Calculated properties

Calculations on LuSi$_{2}$NbO$_{8}$ (I-4m2) with LDA yield an atomic volume of 10.6 Å^3/atom.
Calculations on 1T-PdSe2 (P-3m1) with vdW-DF-C09 yield an atomic volume of 19.9 Å^3/atom. Experiment gives PdSe2 (Pbca) a volume of 21.20 Å³/atom (diffraction).
Calculations on D019 YAl3 (P63/mmc) with rVV10 yield an atomic volume of 19.7 Å^3/atom.
Calculations on Cs$_{4}$Sr$_{4}$AsPBi$_{2}$ (I4mm) with MACE-MPA-0+D3(BJ) (machine-learned potential) yield an atomic volume of 42.6 Å^3/atom.
With PET-MAD-S 1.6 (machine-learned potential), we obtain for AlB$_{2}$PAs$_{2}$ (Imm2) an atomic volume of 15.7 Å^3/atom.
With r²SCAN, we obtain for MgTiGa$_{2}$ (P4/mmm) an atomic volume of 16.2 Å^3/atom.
With HSE, we obtain for CuInSSe (I2$_{1}$2$_{1}$2$_{1}$) (-2.25% uniaxial strain along [001]) an atomic volume of 23.0 Å^3/atom.
Calculations on rock-salt YSb (Fm-3m) with LDA yield an atomic volume of 27.8 Å^3/atom. Experimentally, it has a volume of 29.28 Å³/atom (diffraction).